defect chalcopyrite CdIn₂Te₄, at 2 GPa
functional: vdW-DF3-opt2
average volume per atom: 33.1 Å³/atom
experiment: CdIn2Te4 (I-4) at ambient pressure: volume = 34.10 Å³/atom (diffraction)

trigonal FrLi₃S₂ (P3̄m1, #164)
functional: PET-MAD-S 1.6 (machine-learned potential)
remark: without LO-TO splitting
highest phonon wavenumber at q = 0 (without LO–TO splitting): 623 cm-1

rhombohedral PbGe₃Si₂N₈ (R3̄m, #166)
functional: GLLB-SC
hole effective mass (harmonic mean over directions): 0.823 m0

rhombohedral Sc₂N (R3̄m, #166)
functional: DFT (r2SCAN)
formation energy from the elements: -1.42 eV per atom

Mg2YSi2 (P4/mmm), +0.8% biaxial strain in the (001) plane
functional: HSEsol
computed band gap: 0.00 eV

tetragonal BaSrTa₂O₆ (P4/mmm, #123)
functional: MACE-MPA-0 (machine-learned potential)
VRH shear modulus G: 71.32 GPa
VRH-averaged elastic modulus E: 187.9 GPa
stiffness matrix element C11: 321.2 GPa
stiffness matrix element C12: 97.06 GPa
stiffness matrix element C13: 95.61 GPa
stiffness matrix element C33: 320.3 GPa

tetragonal Ba₂NbS₂Se₂ (I4/mmm, #139)
functional: DFT (PBEsol)
average volume per atom: 26.4 Å³/atom

Sn5SSe3Te (R3m), -0.75% uniaxial strain along [0001]
functional: HISS
E_strained − E_unstrained: 0.231 meV/atom
uniaxial stress (tension positive): -0.182 GPa

monoclinic NaLiSrBr₄ (Cm, #8), at 1 GPa
functional: hybrid DFT (HSE06)
frequency of the lowest Γ-point optical mode (negative values denote imaginary frequencies): 31.23 cm-1

tetragonal ZnZrNi₂ (P4/mmm, #123), on the lattice of MgZrNi2
functional: DFT (r2SCAN)
frequency of the lowest Γ-point optical mode (negative values denote imaginary frequencies): 111.6 cm-1

cubic MgRh₂Si (Fm3̄m, #225)
functional: DFT (PBEsol)
average volume per atom: 13.1 Å³/atom

hexagonal Mn₂Ge (P6₃/mmc, #194), +1% biaxial strain in the (0001) plane
functional: hybrid DFT (HSE06)
remark: doubtful
frequency of the lowest Γ-point optical mode (negative values denote imaginary frequencies): 62.54 cm-1

BiInS3 (P21/m), +1.6% biaxial strain in the (010) plane, other dimensions held
functional: DFT (r2SCAN)
static dielectric constant ε_0: 47.4

wolframite-type ScNbO₄, +2% uniaxial strain along [001]
functional: DFT (PBEsol)
static dielectric constant ε_0: 28.6

AgIn3Sb2Te2 (P-4m2), +1% biaxial strain in the (001) plane
functional: DFT (r2SCAN)
E_strained − E_unstrained: 1.100 meV/atom
average in-plane stress (tensile positive): 0.495 GPa

tetragonal ordered Zr₀.₅Ti₁.₅Ta (P4/mmm, #123)
functional: DFT (r2SCAN)
computed band gap: 0.00 eV